{"formula": "Li2PtAl", "sg": "F-43m", "xc": "r2SCAN+rVV10", "volume [Å³ per atom]": 13.5, "experiment": "volume 13.47 Å³/atom (diffraction)"}
{"formula": "LaOs2P2", "sg": "I4/mmm", "xc": "DFT (PBE)", "volume [Å³ per atom]": 18.1}